Computed values

BaGe2Pb (C2/m)
functional: MS2
remark: doubtful
density of states within about 0.4 eV of the Fermi level: 0.437 states/eV per atom

AuCuSn2(10-10) slab (P-3m1), film thickness 3.7 Å
functional: DFT (PBEsol)
surface energy: 0.7 J/m²

CGeSeZn(11-20) slab (R3m), film thickness 3.5 Å
functional: vdW-DF2
electron affinity: 3.7 eV

PbCl2-type tin dichloride, In substituting for Sn, site fraction 1/8
functional: vdW-DF-cx
net spin moment of the cell: 1 μB
largest spin moment on one atom: 0.478 μB

MoS8W3 (Imm2)
functional: LAK
calculated widest gap near the Fermi level: 1.015 eV
calculated gap between filled and empty levels: 1.015 eV
measured: Mo0.25W0.75S2 (alloy, P63/mmc): optical gap 1.9 eV (1 layer, reflectance contrast at room temperature)

SnSiO4 (P-421m), (100) surface, 6.8 Å film
functional: MACE-MPA-0+D3(BJ) (machine-learned potential)
surface energy: 1.3 J/m²

KMgN2Sc (P-4m2), neutral Mg vacancy, 40-site supercell
functional: DFT (PBE)
net spin moment of the cell: 2 μB
largest spin moment on one atom: 0.304 μB

Ba2Te3 (I41md)
functional: rSCAN
calculated band gap: 0.3 eV

Bi2Sb4Se3Te6 (C2/m), 2D form, 2L
functional: PBE+D3(BJ)
mean distance to the nearest neighbour: 2.983 Å
height between the outermost atoms: 17.08 Å
mean spacing of the layers: 9.894 Å

Ga4Sr(100) slab (I4/mmm), film thickness 4.4 Å
functional: DFT (PBE)
remark: doubtful: it includes the strain energy of another functional's geometry
surface energy: 0.6 J/m²

Sc3In2N5 (R-3m)
functional: DFT-LDA
calculated band gap: 1.1 eV

Hf2N3Ti(100) slab (C2/m), film thickness 19.9 Å
functional: vdW-DF-cx
remark: doubtful
density of states within about 0.2 eV of the Fermi level: 0.347 states/eV per atom

Al2As3K4Na2P (P1), neutral Na vacancy, pure-element reservoirs, 24-atom supercell
functional: DFT (PBE)
formation energy: 1.4 eV

CaO6Sc2Zr(010) slab (P21/c), film thickness 10.3 Å
functional: DFT (PBE)
ionization energy: 6.6 eV

ZrPtS2Se2 (P3m1), V substituting for Zr, 1 in 4
functional: rev-vdW-DF2
density of states within about 0.4 eV of the Fermi level: 0.261 states/eV per atom
spin polarisation near the Fermi level: 49.04 %
net spin moment of the cell: 1.205 μB
largest spin moment on one atom: 1.268 μB

PtTe2, sheet
functional: BLYP
electron affinity: 3.8 eV